Simulation summary

Compound, Symmetry, System, experimental value, Functional, Remark, Result
Y8SiSe3S4, R-3m, "neutral S monovacancy (V_S) (site 1 of 2), 32-atom cell", -, DFT-LDA, -, density of electronic states g(E) within roughly 0.4 eV on either side of the Fermi level 0.396 states/eV per atom
Zr2GaC (11-20), R3m, 6.6 Å film, -, PET-OMat-S (machine-learned potential), -, γ_surf 1.61 J m-2
anticotunnite Li2O (010), -, 9.3 Å film, bulk Li2O (Fm-3m): band gap = 8.0 eV, r2SCAN+rVV10, -, theoretical band gap 3.01 eV
MgZrIrIn, F-43m, -, -, MACE-MPA-0 (machine-learned potential), -, formation energy per atom -0.43 eV per atom
L10 FeNi, P4/mmm, -, "Fe0.5Ni0.5 (alloy, Fm-3m): saturation moment per atom = 1.65 μB (magnetisation)", DFT (PBEsol), -, magnetization M 1.58 μ_B/atom
BaSrCuGe, -, "(11-20) film, about 9 Å thick (on the ordered crystal's own axes), with Ca for the outermost Ba", -, optB88-vdW, -, work function 3.15 eV
RbCrI3, P-1, -, -, HSE06 hybrid DFT, -, maximum spin magnetic moment on a single atom 3.716 μB
LaAu2 (110), Imma, 9.8 Å film, -, r2SCAN+D3(BJ)+SOC, -, density of electronic states g(E) within roughly 0.2 eV on either side of the Fermi level 0.688 states/eV per atom
ilmenite CdSnO3, R-3, "Y substituting for Cd, 1 in 8", "undoped CdSnO3 (ilmenite, R-3): band gap = 3.07 eV", DFT (PBEsol), -, theoretical maximum gap around the Fermi energy 1.188 eV; theoretical HOMO-LUMO gap 0.000 eV
ScBi3O6, P2_1/c, "neutral Sc monovacancy (V_Sc), 40-atom cell", -, HSE06 hybrid DFT, -, theoretical HOMO-LUMO gap 1.032 eV; cell spin magnetic moment 1 μB; maximum spin magnetic moment on a single atom 0.192 μB
CuCr4AlSe8, F-43m, "I dopant on a Se site (I_Se) (next to 3 Cr and 1 Cu), 12.5% I", -, HSE06 hybrid DFT, -, theoretical maximum gap around the Fermi energy 0.685 eV; theoretical HOMO-LUMO gap 0.000 eV; cell spin magnetic moment 13 μB; maximum spin magnetic moment on a single atom 3.441 μB
Sc2SnN, P6_3/mmc, -, -, PET-OMat-S (machine-learned potential), -, formation energy per atom -1.31 eV per atom
TiCu2Al, Fm-3m, "Sn dopant on an Al site (Sn_Al), 1 in 8", -, mBEEF, doubtful: it includes the strain energy of another functional's geometry, substitutional energy 0.80 eV
Sr2TiO3F2 (100), P4/nmm, 7.5 Å film, -, HSE12s, doubtful: it includes the strain energy of another functional's geometry, γ_surf 0.59 J m-2
RhPt4Cu7, P-3m1, -, -, r2SCAN meta-GGA, -, length of lattice vector a 2.690 Å; c-axis lattice parameter 25.27 Å
CrVO4-type PVO4, Cmcm, "neutral P vacancy, 36-atom cell", -, HSEsol, not the ground state, theoretical HOMO-LUMO gap 0.513 eV; cell spin magnetic moment 7 μB; maximum spin magnetic moment on a single atom 1.278 μB
KGa3, F222, "Sn dopant on a Ga site (Sn_Ga) (5-fold site), 1 in 18", -, r2SCAN+SOC, doubtful: it includes the strain energy of another functional's geometry, substitutional energy 0.65 eV
NbMoSe4, C2/m, "sheet, 2 layers", -, rVV10, -, density of electronic states g(E) within roughly 0.2 eV on either side of the Fermi level 0.657 states/eV per atom
ordered In0.2Ga0.8As0.2Sb0.8, Imm2, -, -, HSE06 hybrid DFT, -, theoretical minimum direct band gap 0.643 eV
Sc4Pt3Ag, R-3m, "W dopant on a Sc site (W_Sc) (8-fold site), 1 in 16", -, DFT (PBEsol), -, substitutional energy 3.20 eV
TaNi6Zn, P4/mmm, "neutral Ni monovacancy (V_Ni) (next to 8 Ni, 2 Ta and 2 Zn), 32-atom cell", -, r2SCAN meta-GGA, -, average outward displacement of the defect's nearest neighbors -0.021 Å; maximum displacement of a host atom from its unrelaxed position 0.094 Å
zircon-type DyVO4, -, -, -, r2SCAN+SOC, -, magnetization M 0.83 μ_B/atom
chalcopyrite CdGeAs2, I-42d, -, band gap = 0.53 eV, HSE06 hybrid DFT, -, theoretical maximum gap around the Fermi energy 0.527 eV; theoretical HOMO-LUMO gap 0.527 eV
GaSc2Al2N5, C2/m, -, -, DFT (PBEsol), -, CBM effective mass 0.41 m0